Simulation summary

We ran r²SCAN on orthorhombic Sc3Fe [Cmcm] and found that its computed band gap is 0.00 eV.

When monoclinic Se5S [C2] is calculated with HSE06, the computed band gap is 2.10 eV.

Measurements on AgGaO2 (R-3m) find a band gap of 2.5 eV (3-layer polytype, powder, diffuse reflectance). We ran HSE06 on delafossite silver gallate [R-3m] and found that its computed band gap is 2.02 eV.

We ran r²SCAN on cubic LiSc3O3N [Pm-3m] and found that its computed band gap is 0.00 eV.